Calculated properties

| formula | space group | case | method | result | lab value |
|---|---|---|---|---|---|
| In2GaAsSb2 | I-4m2 | - | PET-OMat-S (machine-learned potential) | Voigt–Reuss–Hill shear modulus 22.08 GPa; E_Hill 56.34 GPa; c11 76.05 GPa; c12 17.74 GPa; c13 32.16 GPa; c33 60.94 GPa | - |
| B3N2Sb | I-4m2 | - | DFT (PBEsol) | average DOS within approximately ±0.2 eV of the Fermi level 0.211 states/eV per atom | - |
| AgPt | P4/mmm | - | DFT-LDA | average DOS within approximately ±0.2 eV of the Fermi level 0.674 states/eV per atom; mean Fermi speed 5.510 10⁵ m/s; direction-averaged Drude plasma frequency 7.051 eV; in-plane Drude plasma frequency 7.745 eV; c-axis unscreened plasma energy 5.401 eV; bulk resistivity × MFP, directional mean 8.014 10⁻¹⁶ Ω m² | - |
| AlGaSb2 | P-4m2 | - | SCAN | theoretical energy gap 0.53 eV | - |
| chalcopyrite ZnGeAs2 | - | - | DFT-LDA | mean atomic volume 22.0 Å3/atom | volume = 22.40 Å³/atom (diffraction) |
| HfWTiC3 | P3m1 | - | DFT (PBEsol) | lowest optical-branch frequency at the BZ center (negative for an imaginary mode) 95.60 1/cm; basal-plane resistivity due to electron-phonon scattering at 300 K 75.22 μΩ-cm; phonon-induced electrical resistivity in the c direction at 300 K 60.13 μΩ-cm; electron-phonon coupling strength λ 1.443; electronic mean free path at T = 300 K 3.488 nm | - |
| NaNCO | R3m | biaxial ε_∥ = +1%, (0001) plane | r2SCAN meta-GGA | electron effective mass 0.63 m0 | - |
| TaWMo | I4mm | - | revPBE | theoretical energy gap 0.00 eV | - |
| Ag2NbTa | P4/mmm | - | DFT (PBEsol) | resistivity–mean free path product in the basal plane 5.410 10⁻¹⁶ Ω m²; ρ_0λ along c 13.39 10⁻¹⁶ Ω m²; Poisson's ratio (Voigt–Reuss–Hill average) 0.392; polycrystalline longitudinal elastic wave velocity v_l 4.319 km/s; transverse elastic wave velocity in the polycrystal 1.820 km/s; θ_D from elastic constants 239.0 K | - |
| Al2PAs | P3m1 | +2.4% biaxial strain in the (11-20) plane | r2SCAN meta-GGA | directionally averaged hole effective mass (harmonic mean) 0.340 m0; strain energy 13.23 meV/atom; mean biaxial stress (tension positive) 3.992 GPa | - |
| NiAs-type MgSe | - | - | DFT (PBEsol) | theoretical energy gap 2.36 eV | MgSe (zinc blende, F-43m): band gap = 4.05 eV (300 K) |
| antifluorite Na2S | - | - | DFT (PBEsol) | mean atomic volume 23.0 Å3/atom | volume = 23.39 Å³/atom (diffraction) |
| wurtzite AlN | P63mc | -0.5% biaxial strain in the (0001) plane | GW (G₀W₀@PBE) | theoretical energy gap 5.88 eV | unstrained AlN (adamantine, P63mc): band gap = 6.2 eV (300 K) |
| B2 CuPd | Pm-3m | - | r2SCAN meta-GGA | c44 96.29 GPa; direction-averaged Drude plasma frequency 5.981 eV; bulk resistivity × MFP, directional mean 9.780 10⁻¹⁶ Ω m²; Poisson's ratio (Voigt–Reuss–Hill average) 0.367 | - |
| antifluorite Rb2S | Fm-3m | -0.8% biaxial strain in the (001) plane | MS2 | mean atomic volume 38.4 Å3/atom | unstrained Rb2S (Fm-3m): volume = 37.31 Å³/atom (diffraction) |
| TiTaC2 | P-4m2 | - | DFT (PBEsol) | intrinsic resistivity at 300 K 15.0 μΩ-cm | - |
| CaKF3 | Pm-3m | - | PBEsol+U | theoretical energy gap 6.24 eV | CaKF3 (Pnma): band gap = 10.86 eV |
| L12 CuPt3 | - | - | r2SCAN meta-GGA | formation enthalpy -0.14 eV per atom | - |
| sobolevskite (BiPd) | P63/mmc | using the PdTe cell parameters | DFT (PBEsol) | average nearest-neighbor distance ⟨d_NN⟩ 2.781 Å; avg. NN distance at the Bi site (6 neighbors) 2.781 Å | - |
| blue gold (In2Au) | - | biaxial ε_∥ = +1%, (111) plane | r2SCAN meta-GGA | intrinsic resistivity at 300 K 8.3 μΩ-cm | unstrained In2Au (Fm-3m): resistivity = 6.3 μΩ cm (273 K) |
| TiMgSe3 | R-3 | - | DFT (PBEsol) | incompressibility 64 GPa | - |
| ZrHfN2 | R3m | - | DFT (PBEsol) | unit cell dimension a 3.461 Å; lattice parameter c 16.97 Å; density 8.424 g/cm³; average nearest-neighbor distance ⟨d_NN⟩ 2.105 Å | - |
| Hf2CP | P-3m1 | - | DFT (PBEsol) | density 11.22 g/cm³; average nearest-neighbor distance ⟨d_NN⟩ 2.392 Å; unit cell dimension a 3.365 Å; lattice parameter c 6.039 Å; avg. NN distance at the P site (6 neighbors) 2.622 Å | - |
| AgMo3 | Pm-3m | - | DFT (PBE) | mean atomic volume 15.9 Å3/atom | - |